Formula; Symmetry; Case; Functional; Remark; Result; measured
(010) Si5C3 surface; Cm, #8; film 4.8 angstroms in thickness; vdW-DF-C09; doubtful: it includes the strain energy of another functional's geometry; γ_surf 1.6 J/m2; -
(10-11) Hf2N2Se surface; P-3m1, #164; film 8.4 angstroms in thickness; vdW-DF; -; workfunction 3.1 eV; -
(010) BiInBa2 surface; Amm2, #38; film 10.6 angstroms in thickness; PBE; -; workfunction 2.9 eV; -
B2 FeCo; Pm-3m, #221; V_Fe⁰, 32-site supercell, μ_Fe at the Fe-rich limit; PBE; -; formation energy E_f 1.7 eV; -
Mg4SO3; Pm-3m, #221; -; PBE; -; "ρ 3.066 g/cm³; nearest-neighbor distance averaged over all atoms 2.290 Å; lattice constant a 4.579 Å; mean interatomic distance between oxygen and its 6 nearest neighbouring atoms 2.290 Å; mean interatomic distance between sulfur and its 6 nearest neighbouring atoms 2.290 Å"; -
3R-MoS2; R3m; -; r2SCAN+rVV10; -; direction-averaged hole mass mh (harmonic mean) 0.657 m₀; MoS2 (2H, P63/mmc): hole mass = 0.8 m_e (in the basal plane, 20 K, ARPES)
(11-20) ordered In0.5Al0.5P0.5As0.5 surface; R3m, #160; film 6.2 angstroms in thickness; PBEsol+D3; doubtful: it includes the strain energy of another functional's geometry; γ_surf 0.9 J/m2; -
(010) NiPtV surface; Imm2, #44; film 7.3 angstroms in thickness; PBE; -; workfunction 4.6 eV; -
Cd2TeSe; Pmc21; -; PBEsol; -; volume 31 Å³/atom; -
Cu3Ni; Fm-3m, #225; Mn_Ni, 1/8 substitution; r2SCAN; -; "D(E) averaged from about 0.4 eV below to about 0.4 eV above EF 0.462 states/eV per atom; spin polarisation in the vicinity of the Fermi level -7.98 %; net spin magnetisation per cell 4.397 Bohr magnetons; max. atomic spin moment ms 3.849 Bohr magnetons"; -
(100) SnCu3 surface; Pmmn, #59; film 4.3 angstroms in thickness; revPBE; -; workfunction 4.4 eV; -
(0001) trigonal tellurium surface; -; film 6.0 angstroms in thickness; PBE; doubtful: it includes the strain energy of another functional's geometry; γ_surf 0.1 J/m2; -
AlSc4InYN7; Imm2, #44; -; PBE; -; "ρ 5.077 g/cm³; nearest-neighbor distance averaged over all atoms 2.224 Å; lattice constant a 3.217 Å; lattice parameter b 4.609 Å; unit cell dimension c 22.44 Å; mean interatomic distance between yttrium and its 6 nearest neighbouring atoms 2.319 Å"; -
(101) φ-In2Ag surface; -; film 6.7 angstroms in thickness; PBE; doubtful; D(E) averaged from about 0.2 eV below to about 0.2 eV above EF 0.477 states/eV per atom; -
Sn2TiSe6; C2/m, #12; -; PBE+D3(BJ); -; "lattice constant a 19.83 Å; lattice parameter b 3.725 Å; unit cell dimension c 5.831 Å; ρ 5.853 g/cm³; nearest-neighbor distance averaged over all atoms 2.637 Å; angle between the a and c axes of the conventional cell 90.71 °"; -
SiGeO4; P-421m; (100) surface, 6.5 Å film; PBE; -; EA 5.6 eV; -
MoTaN; P4/nmm, #129; O_N, 1/8 substitution; PBE; -; "lattice constant a 3.096 Å; unit cell dimension c 7.829 Å; mean distance between the dopant and its 6 nearest neighbours 2.272 Å; volumetric strain based on volume per atom 0.288 %"; -
Sc2In4O9; Cm; -; PBE; doubtful: it includes the strain energy of another functional's geometry; alloy formation enthalpy from the C2/m parent compounds In2O3 and Sc2O3 21.00 meV atom⁻¹; -
(110) chalcopyrite copper indium diselenide surface; I-42d, #122; film 8.3 angstroms in thickness; CHGNet 0.3.0 (machine-learned potential); -; γ_surf 0.2 J/m2; -
Nb5TaZr2N5; Pmm2, #25; Sb_Nb (site 4 of 5), 1/10 substitution; PBE; doubtful: it includes the strain energy of another functional's geometry; substitutional energy 4.0 eV; -
ordered W0.75Mo0.25S0.25Se1.75; P3m1, #156; Mo_i⁰, 36-atom supercell, elemental reference states; rev-vdW-DF2; -; formation energy E_f 3.7 eV; -
Sr3ZrHf2O9; Cmmm; -; r2SCAN; -; electron effective mass 0.51 m₀; -
(11-20) ordered In0.5Ga0.5As0.5Sb0.5 surface; R3m, #160; film 8.5 angstroms in thickness; r2SCAN; -; EA 3.9 eV; -
Si3Ge2C3; Fmm2, #42; -; HSE06@PBE; -; calculated Eg 1.1 eV; -
AlGa2N2P; P3m1, #156; C_N (site 4 of 4), 1/12 substitution; PBE; -; D(E) averaged from about 0.4 eV below to about 0.4 eV above EF 0.066 states/eV per atom; -
Bi2Nb3Ti3; R32, #155; -; SevenNet-0 (machine-learned potential); -; lowest zone-center optical phonon frequency (negative if imaginary) 65.77 1/cm; -
ordered Ge0.125Si0.875; R3, #146; V_Ge⁰, 32 atoms/cell; PBEsol; -; "mean outward relaxation of the nearest neighbours around the defect -0.464 Å; maximum host-atom displacement 1.186 Å"; -
HfTi2CN2; I4/mmm, #139; -; MACE-MPA-0 (machine-learned potential); -; "elastic modulus C44 155.1 GPa; polycrystalline Poisson's ratio ν (Hill average) 0.226; isotropic aggregate VP 7.891 km/s; transverse elastic wave velocity in the polycrystal 4.697 km/s; ΘD (elastic) 705.3 K"; -
NiPdPt2Si4; Pm, #6; -; PET-OMat-S (machine-learned potential); -; "Voigt–Reuss–Hill shear modulus 63.29 GPa; Young's modulus (Voigt–Reuss–Hill average) 168.0 GPa; polycrystalline Poisson's ratio ν (Hill average) 0.327"; -
ordered SnS1.5Te0.5; Ima2, #46; O_i⁰, 24-atom supercell, elemental reference states; r2SCAN; -; formation energy E_f -1.2 eV; -
NbHfPb2O6; P4/mmm, #123; -; PBE; -; "lattice constant a 4.120 Å; unit cell dimension c 8.234 Å; ρ 9.287 g/cm³; nearest-neighbor distance averaged over all atoms 2.218 Å; mean interatomic distance between niobium and its 6 nearest neighbouring atoms 2.047 Å"; -
ordered Mg0.5Cd0.25Zn0.25O; Cm, #8; -; PBEsol; -; "calculated widest DOS gap near the Fermi level EF 1.122 eV; calculated highest occupied to lowest unoccupied eigenvalue gap 1.122 eV"; -